* orthorhombic Lu2 O6 Te1 in P2_12_12, orthorhombic: r²SCAN clamped-ion permittivity ε∞ computed with the r2SCAN functional 3.67
* monoclinic Co1 Rh9 in C2/m, monoclinic: r²SCAN crystallographic density Dx 12.11 g cm⁻³, energy above the convex hull of competing phases 19 meV per atom, cohesive energy Ec 5.35 eV/atom, total DOS at the Fermi energy 1.12 per eV per atom
* SrNi3Ir2Sb3 in Cmcm: r²SCAN crystallographic density Dx 9.87 g cm⁻³, cohesive energy Ec 4.49 eV/atom, total DOS at the Fermi energy 0.48 per eV per atom
* cubic B1 Be2 Li1 in Fm-3m, cubic: PBE calculated band gap 0.70 eV
* Tl3CrS4 in I-43m: r²SCAN+rVV10 volume 25.7 A^3/atom
* rhombohedral Fe1 S1 in R3m, rhombohedral: r²SCAN calculated band gap 0.00 eV [experiment: Fe1 S1 (P-62c): band gap 0.1 eV (p-type)]
* tetragonal Ge1 Pt1 Th1 in I4_1md, tetragonal: r²SCAN magnetic moment 0.00 μB per atom
* rhombohedral perovskite LaCoO3: PBE magnetic moment 0.00 μB per atom [experiment: LaCoO3 (phase not stated): saturation moment per atom 0.12 μB (10 K, tensile-strained epitaxial film on LSAT(110), magnetization curve)]
* cubic B1 F4 Rb1 in F-43m, cubic: PBE formation energy -2.97 eV/atom [experiment: B1 F4 Rb1 (Pnma): formation enthalpy -1880 kJ/mol (298.15 K, National Bureau of Standards critical evaluation of thermochemical measurements)]
* orthorhombic Cs1 Se6 Zr2 in Immm, orthorhombic, wavelength: 633, thickness: 10: r²SCAN, for the best-conducting or the mean polarisation energy ħω_pl of the lowest plasma resonance (highest-conductivity or mean polarisation) 14.43 eV, ħω at interband Im ε = 1 (best-conducting or mean polarization) 1.46 eV
* triclinic As7 Na1 Rb2 in P1, triclinic: r²SCAN crystallographic density Dx 3.55 g cm⁻³, energy above the convex hull of competing phases 41 meV per atom, cohesive energy Ec 2.66 eV/atom
* hafnon (HfSiO4): HSE06 calculated minimum direct band gap 7.61 eV, crystallographic density Dx 6.94 g cm⁻³, energy above the convex hull of competing phases -22 meV per atom [experiment: density 7 g/cm³ (tetragonal, 298 K)]